{"compound": "strontium disilicide (SrSi₂)", "space_group": "P4₃32, #212", "system": "(001) face, slab thickness = 6.5 Å", "method": "revPBE", "vacuum work function [eV]": 2.91}
{"compound": "ordered HfSe₀.₂₅S₀.₇₅Te", "system": "isolated sheet", "method": "DFT (PBEsol)", "remark": "doubtful", "vacuum work function [eV]": 4.69}
{"compound": "TiMo2", "space_group": "Fmmm", "system": "(010) surface, 9.1 Å film", "method": "DFT (PBE)", "vacuum work function [eV]": 4.51}
{"compound": "MnP-type palladium monosilicide", "space_group": "Pnma, #62", "system": "(001) face, slab thickness = 12.3 Å", "method": "DFT (PBE)", "vacuum work function [eV]": 4.58}
{"compound": "tungsten mononitride (WN)", "space_group": "P6₃mc, #186", "system": "(101̄0) face, slab thickness = 5.0 Å", "method": "DFT (LDA)", "vacuum work function [eV]": 5.18, "expt.": "WN (phase not stated): work function = 5 eV (capacitor top electrode material)"}
{"compound": "SnTiSe4", "system": "sheet", "method": "DFT (PBE)", "vacuum work function [eV]": 5.81}
{"compound": "bcc tantalum", "system": "(110) face, slab thickness = 9.4 Å", "method": "DFT (PBEsol)", "vacuum work function [eV]": 4.91, "expt.": "work function = 4.8 eV (bcc, (110) face)"}
{"compound": "Tl₂PbSnTe₄", "system": "thin (100)-oriented layer, ~7 Å thick ({0001} of the parent hexagonal lattice), outermost Tl replaced by In", "method": "DFT (PBEsol)", "vacuum work function [eV]": 4.39}
{"compound": "ordered Ta₀.₅Nb₀.₅Sb", "space_group": "Imm2, #44", "system": "(100) face, slab thickness = 9.2 Å", "method": "MS2", "vacuum work function [eV]": 4.60}
{"compound": "1T-VTe2", "space_group": "P-3m1", "system": "sheet, 2 layers", "method": "r2SCAN+rVV10", "remark": "doubtful", "vacuum work function [eV]": 4.74, "expt.": "VTe2 (P-3m1): work function = 4.7 eV (film, 1 layer, (001) face, 300 K, synchrotron photoemission)"}
{"compound": "RuNiGe₂", "space_group": "Pmn2₁, #31", "system": "(100) face, slab thickness = 6.3 Å", "method": "DFT (PBE)", "vacuum work function [eV]": 4.54}
{"compound": "VSnSe₄", "space_group": "C2/m, #12", "system": "isolated sheet, 2-layer-thick film", "method": "r2SCAN+rVV10", "remark": "doubtful", "vacuum work function [eV]": 5.77}
{"compound": "Cu₂TlSe₂", "space_group": "I4/mmm, #139", "system": "(100) face, slab thickness = 5.7 Å", "method": "r2SCAN+SOC", "vacuum work function [eV]": 5.32}
{"compound": "SnSTe", "space_group": "P3m1", "system": "sheet, 2 layers", "method": "rev-vdW-DF2", "vacuum work function [eV]": 5.04}
{"compound": "chromium monosilicide (CrSi)", "space_group": "P6₃/mmc, #194", "system": "(112̄0) face, slab thickness = 4.2 Å", "method": "DFT (PBE)", "vacuum work function [eV]": 4.85, "expt.": "CrSi (P213): work function = 3.47 eV (298 K)"}
{"compound": "WPb₂", "space_group": "P6₂22, #180", "system": "(0001) face, slab thickness = 7.6 Å", "method": "DFT (PBE)", "vacuum work function [eV]": 4.20}
{"compound": "Pd₄Se", "space_group": "P4̄2₁c, #114", "system": "(001) face, slab thickness = 11.3 Å", "method": "DFT (PBEsol)", "vacuum work function [eV]": 4.82}
{"compound": "Ni₃Cd₂Sn₂", "space_group": "C2/m, #12", "system": "(001) face, slab thickness = 14.7 Å", "method": "DFT (PBE)", "vacuum work function [eV]": 4.21}
{"compound": "niobium monocarbide (NbC)", "space_group": "F4̄3m, #216", "system": "(110) face, slab thickness = 6.8 Å", "method": "DFT (PBEsol)", "vacuum work function [eV]": 4.00, "expt.": "NbC (Fm-3m): work function = 4.1 eV"}
{"compound": "CsCl-type SrCd", "system": "(110) face, slab thickness = 16.9 Å", "method": "DFT (r2SCAN)", "vacuum work function [eV]": 2.88}
{"compound": "L10 NiFe", "space_group": "P4/mmm", "system": "(110) surface, 8.7 Å film", "method": "DFT (PBEsol)", "vacuum work function [eV]": 4.72}
{"compound": "AlSb", "space_group": "F-43m", "system": "(110) surface, 6.5 Å film", "method": "DFT (PBE)", "vacuum work function [eV]": 4.76, "expt.": "work function = 4.86 eV (single crystal, (110) face, 300 K)"}
{"compound": "rock-salt InN", "space_group": "Fm-3m", "system": "(110) surface, 8.3 Å film", "method": "DFT (LDA)", "vacuum work function [eV]": 4.88}
{"compound": "graphite (carbon)", "space_group": "P6₃/mmc, #194", "system": "isolated sheet, 3-layer-thick film", "method": "DFT (PBE)", "remark": "doubtful", "vacuum work function [eV]": 4.29, "expt.": "C (graphene, P63/mmc): work function = 4.34 eV (monolayer, film)"}